Simulation summary

Crystal  Space group  System  Theory  Remark  Result  measured
LiAuF6  R-3  -  DFT (r2SCAN)  doubtful  unit-cell parameter a 4.962 Å  a = 4.995, c = 13.704 Å
tetragonal HfCoNiSi$_{2}$  #119  (100) facet, thickness t = 5.5 Å  DFT (PBEsol)  -  electronic DOS in a window of about ±0.2 eV centered on the Fermi energy 0.985 states/eV per atom  -
triclinic Al$_{5}$PSbAs$_{3}$  #1  neutral arsenic vacancy defect (site 1 of 3), 30 atoms per supercell  DFT (PBEsol)  doubtful: the moment doesn't fit the electron count, so bands are partly filled on this k-mesh  net μ$_{spin}$ per cell 0.665 μB; largest single-site spin moment (m$_{max}$) 0.029 μB  -
monoclinic InSe  -  free-standing 2D crystal, 1L nanosheet  PBE+D3(BJ)  -  cleavage energy 0.46 J m-2  -
tetragonal In$_{2}$GaP$_{3}$  #119  magnesium at the gallium position, at a (001) biaxial strain of -1% (ordered structure's axes), site fraction 1/5  DFT (PBEsol)  -  substitution energy E$_{sub}$ 0.48 eV  -
rhombohedral BaAl$_{2}$TiO$_{6}$  #148  -  MACE-MPA-0 (machine-learned potential)  -  Voigt–Reuss–Hill shear modulus 43.25 GPa; VRH-averaged elastic modulus E 114.0 GPa; C$_{11}$ 244.1 GPa; C$_{12}$ 78.67 GPa; C$_{13}$ 38.81 GPa; C$_{33}$ 164.2 GPa  -
orthorhombic TiTaAl$_{4}$  #74  neutral titanium antisite on the tantalum site, 24 atoms per supercell  DFT (PBEsol)  -  electronic DOS in a window of about ±0.4 eV centered on the Fermi energy 0.478 states/eV per atom  -
trigonal RhCo$_{2}$  #164  (10$\bar{1}$0) facet, thickness t = 6.7 Å  DFT (PBEsol)  -  mean NN distance 2.437 Å; slab thickness d between the centres of the outermost atoms 5.136 Å; shortest interatomic distance 2.379 Å  -
δ-GaSe  #186  free-standing 2D crystal, number of layers: 2  PBE+D3(BJ)  -  ionisation energy 5.49 eV  GaSe (P-6m2): ionisation energy = 5.4 eV (ultraviolet photoemission in ultrahigh vacuum)
monoclinic SnGe$_{2}$SiO$_{8}$  #12  neutral tin antisite on the germanium site, relative to the pure elements, supercell of 36 atoms  PBE+rVV10L  doubtful: it includes the strain energy of another functional's geometry  ΔE$_{f}$ 0.84 eV  -
rhombohedral RuPdSi$_{4}$  #166  -  DFT (r2SCAN)  -  electronic DOS in a window of about ±0.4 eV centered on the Fermi energy 0.336 states/eV per atom  -
alpha-SrSi$_{2}$  -  (001) facet, thickness t = 9.8 Å  DFT (r2SCAN)  -  slab thickness d between the centres of the outermost atoms 8.541 Å  -
wurtzite AgBr  #186  (11$\bar{2}$0) facet, thickness t = 13.1 Å  DFT (PBEsol)  -  specific surface energy 0.06 J m-2  -
InAlAsSb  R3m  (11-20) surface, 6.4 Å film  PET-OMat-S (machine-learned potential)  -  specific surface energy 0.40 J m-2  -
trigonal InAlP$_{2}$  #156  sulfur at the phosphorus position (next to 1 Al and 3 In), site fraction 1/18  DFT (PBEsol)  -  unit-cell parameter a 3.994 Å; cell parameter along the c axis 6.613 Å; average distance from the dopant site to its 4 nearest neighbors 2.531 Å; relative change in mean atomic volume 0.184 %  -
cubic ZnO  #216  -  HSE06@PBE  -  calculated VBM–CBM gap 2.35 eV  band gap = 3.27 eV (zinc blende)
TiNbGe4  F222  (110) surface, 8.6 Å film  DFT (r2SCAN)  -  electronic DOS in a window of about ±0.2 eV centered on the Fermi energy 0.613 states/eV per atom  -
orthorhombic ScVSi$_{2}$  #31  -  rSCAN  doubtful: it includes the strain energy of another functional's geometry  E$_{form}$ -0.63 eV atom⁻¹  -
NaH6Al3Se2O14  R-3m  neutral Se interstitial, 26-atom cell, from the pure elements  DFT (PBE)  doubtful: it includes the strain energy of another functional's geometry  ΔE$_{f}$ 3.61 eV  -
BSb  -  neutral antimony vacancy defect in a sheet, 32 atoms per supercell  DFT (r2SCAN)  -  WF 4.90 eV  -
orthorhombic TaIrS$_{4}$  #31  -  PBE+D3(BJ)  -  unit-cell parameter a 3.461 Å; cell parameter along the b axis 11.23 Å; cell parameter along the c axis 11.48 Å; density 7.460 g/cm³; mean NN distance 2.391 Å; average interlayer distance d 5.742 Å  -
CdTaVO6  Cm  -  DFT (PBEsol)  -  calculated VBM–CBM gap 2.03 eV  -
trigonal ZrTiVN$_{3}$  #156  chlorine at the nitrogen position (next to 3 Ti and 3 V), 16.7% Cl-doped  rSCAN  -  electronic DOS in a window of about ±0.4 eV centered on the Fermi energy 0.544 states/eV per atom  -
orthorhombic GaAl$_{2}$P$_{3}$  #44  (010) facet, thickness t = 5.8 Å  HSE06@PBE  -  ionisation energy 5.98 eV  -
tetragonal VAu$_{4}$  #87  (110) facet, thickness t = 9.2 Å  rSCAN  -  magnetization M 0.54 μ_B/atom  -
cubic Na$_{2}$PtH$_{6}$  #225  -  DFT-LDA  -  cell volume per atom 9.9 Å³ per atom  -
tetragonal MoB  -  (110) facet, thickness t = 4.4 Å  DFT (PBEsol)  -  mean NN distance 2.019 Å; slab thickness d between the centres of the outermost atoms 2.680 Å; shortest interatomic distance 1.770 Å  -
Fe2PdNi  P4/mmm  Co substituting for Ni, 25% Co  DFT (PBEsol)  -  unit-cell parameter a 3.629 Å; cell parameter along the c axis 3.645 Å; average distance from the dopant site to its 12 nearest neighbors 2.565 Å; relative change in mean atomic volume -0.074 %  -
HfZr2N3  Immm  (010) surface, 9.1 Å film  DFT (r2SCAN)  -  electronic DOS in a window of about ±0.2 eV centered on the Fermi energy 0.416 states/eV per atom  -
ferroelectric LiNbO3  R3c  (11-20) surface, 5.1 Å film  HSE06@PBE  -  calculated VBM–CBM gap 5.50 eV  bulk LiNbO3 (trigonal, R3c): band gap = 4.0 eV
chalcopyrite CuGaSe$_{2}$  -  (110) facet, thickness t = 10.0 Å  PBE+U  -  electron affinity (EA) 4.29 eV  CuGaSe2 (I-42d): electron affinity = 4 eV
MoN  P63/mmc  neutral O interstitial, 32-atom cell  DFT (PBE)  -  maximum atomic displacement in the host lattice 0.514 Å  -